{"compound": "CrB-type calcium monosilicide", "system": "(001) biaxial strain, ε = +0.8%", "experiment": "unstrained CaSi (Cmcm): volume 24.22 Å³/atom (diffraction)", "method": "PBEsol", "mean atomic volume [Å³ per atom]": 23.3}